{"formula": "Li₂GeO₃", "sg": "Cmc2₁, orthorhombic", "case": "biaxially strained by +1% in the (010) plane, cell otherwise fixed", "xc": "PET-OMat-S+D3(BJ) (machine-learned potential)", "lowest zone-center optical phonon frequency (negative if imaginary) [cm⁻¹]": 151.6}
{"formula": "ZrCuSi2", "sg": "P4/nmm", "case": "-2% biaxial strain in the (001) plane", "xc": "PET-MAD-S 1.6 (machine-learned potential)", "lowest zone-center optical phonon frequency (negative if imaginary) [cm⁻¹]": 146.6}
{"formula": "Sn₂Ge₅C", "sg": "R3m, rhombohedral", "xc": "GFN1-xTB (tight binding)", "lowest zone-center optical phonon frequency (negative if imaginary) [cm⁻¹]": 29.56}
{"formula": "CdTeMoO6", "sg": "P-421m", "case": "-1.2% biaxial strain in the (001) plane", "xc": "PBE+D3(BJ)", "lowest zone-center optical phonon frequency (negative if imaginary) [cm⁻¹]": 44.70, "direction-averaged optical dielectric constant": 4.915, "long-wavelength refractive index n∞ averaged over polarisation directions": 2.217, "birefringence (ne − no)": -0.242, "measured": "unstrained CdTeMoO6 (P-421m): size of the birefringence 0.2868 (at 514 nm, optically negative, ordinary less extraordinary index)"}
{"formula": "dhcp Al", "sg": "P63/mmc", "xc": "PBE+D3(BJ)", "lowest zone-center optical phonon frequency (negative if imaginary) [cm⁻¹]": 89.13}
{"formula": "K₂AuCuO₄", "sg": "Amm2, orthorhombic", "xc": "SevenNet-0 (machine-learned potential)", "lowest zone-center optical phonon frequency (negative if imaginary) [cm⁻¹]": 70.21}
{"formula": "Ag₂PbPI", "sg": "P3m1, trigonal", "xc": "rev-vdW-DF2", "lowest zone-center optical phonon frequency (negative if imaginary) [cm⁻¹]": 34.61}
{"formula": "NiAs-type SnCu", "case": "uniaxial [0001] strain of +1%, laterally clamped", "xc": "GGA-PBEsol", "lowest zone-center optical phonon frequency (negative if imaginary) [cm⁻¹]": 113.4}
{"formula": "PbSn9", "sg": "C2", "xc": "PET-OMat-S (machine-learned potential)", "lowest zone-center optical phonon frequency (negative if imaginary) [cm⁻¹]": 34.33}
{"formula": "TiO2", "sg": "Fd-3m", "xc": "GGA-PBEsol", "remark": "doubtful", "lowest zone-center optical phonon frequency (negative if imaginary) [cm⁻¹]": 17.30}
{"formula": "alpha-quartz SiO₂", "sg": "P3₁21, trigonal", "xc": "LDA", "lowest zone-center optical phonon frequency (negative if imaginary) [cm⁻¹]": 136.9}
{"formula": "cubic SrTiO₃", "case": "external pressure of 16 GPa", "xc": "rigid-ion Morse (force field)", "lowest zone-center optical phonon frequency (negative if imaginary) [cm⁻¹]": 200.9}
{"formula": "zinc-blende InN", "case": "(001)-plane biaxial strain: -4.5%", "xc": "PBE+D3", "lowest zone-center optical phonon frequency (negative if imaginary) [cm⁻¹]": 446.2}
{"formula": "AgGaSSe", "sg": "R3m, rhombohedral", "xc": "optB88-vdW", "lowest zone-center optical phonon frequency (negative if imaginary) [cm⁻¹]": 64.70}
{"formula": "WTiCN", "sg": "R3m, rhombohedral", "xc": "PET-OMat-S (machine-learned potential)", "lowest zone-center optical phonon frequency (negative if imaginary) [cm⁻¹]": 158.5}
{"formula": "GaH₂F", "sg": "P4/mmm, tetragonal", "xc": "GGA-PBE", "lowest zone-center optical phonon frequency (negative if imaginary) [cm⁻¹]": 93.05}